| Formula | Space group | System | Functional | Remark | Result | experimental value |
|---|---|---|---|---|---|---|
| TaTi2HfO8 | Pmmm | - | revTPSS | doubtful | DOS near E_F (about ±0.4 eV) 0.292 states/eV per atom; near-E_F spin polarization 44.47 % | - |
| Ni2Ge | Pnma | -2.25% biaxial strain in the (001) plane | PBE | - | DOS near E_F (about ±0.4 eV) 0.505 states/eV per atom; total energy per atom referenced to zero strain 8.579 meV per atom; mean biaxial stress (tension positive) -4.411 GPa | - |
| MnCuO2 | P-1 | on the lattice of NaMnO2 | PBE | doubtful: the cells may differ in a second way, such as a distortion that only some of them made, so their differences needn't come from the stated change | DOS near E_F (about ±0.4 eV) 0.355 states/eV per atom; largest single-site spin moment (m_max) 3.840 μB | unstrained MnCuO2 (triclinic low-temperature crednerite (C-1 setting), P-1): ordered moment = 3.03 μB (for Mn, 4 K, neutron powder diffraction) |
| Fe | Im-3m | spins alternating (001) planes | PBEsol | - | DOS near E_F (about ±0.4 eV) 2.596 states/eV per atom; largest single-site spin moment (m_max) 0.693 μB | Fe (Im-3m): ordered moment = 2.18 μB (for Fe, spin moment, 3d plus 4s, neutron diffraction) |
| Cd3CoO4 | Pm | - | r2SCAN | doubtful | DOS near E_F (about ±0.4 eV) 0.192 states/eV per atom | - |
| TaVN2 | P-6 | - | r2SCAN | - | DOS near E_F (about ±0.4 eV) 0.226 states/eV per atom | - |
| ZnCuO2 | P3m1 | - | PBEsol | - | DOS near E_F (about ±0.4 eV) 0.598 states/eV per atom; near-E_F spin polarization -6.57 % | - |
| SnMn3N | R-3m | - | r2SCAN | - | DOS near E_F (about ±0.4 eV) 0.401 states/eV per atom; largest single-site spin moment (m_max) 3.259 μB | SnMn3N (Pm-3m): ordered moment = 2.5 μB (powder, for Mn, 250 K, neutron diffraction) |
| ScLiN2Cl2 | P2_1/c | - | PBEsol | - | DOS near E_F (about ±0.4 eV) 0.350 states/eV per atom | - |
| RuCo2NiSi8 | P2/m | - | revTPSS | - | DOS near E_F (about ±0.4 eV) 0.330 states/eV per atom | - |
| Pt10In2CS | Pmmm | at 1.5 GPa | PBEsol | - | DOS near E_F (about ±0.4 eV) 0.394 states/eV per atom | - |
| InV4C3 | P6_3/mmc | +4.5% biaxial strain in the (0001) plane, other dimensions held | PW91 | - | DOS near E_F (about ±0.4 eV) 0.701 states/eV per atom | - |